MoWSe4 in #59, -4.5% uniaxial strain along [001] | PBE0 | calculated E_g: 2.04 eV [experiment: Mo0.5W0.5Se2 (monolayer, P63/mmc): optical gap 1.57 eV (monolayer, 300 K, photoluminescence)]
SnGeSeTe in #31 | HSE06@PBE | calculated E_g: 0.53 eV
anatase HfO2 in I41/amd, -3% biaxial strain in the (001) plane | GW (G₀W₀@PBE) | calculated E_g: 6.54 eV [experiment: unstrained HfO2 (phase not stated): band gap 6.0 eV]
NbTaSe5 in #38, at 1 GPa | PBEsol | calculated E_g: 0.00 eV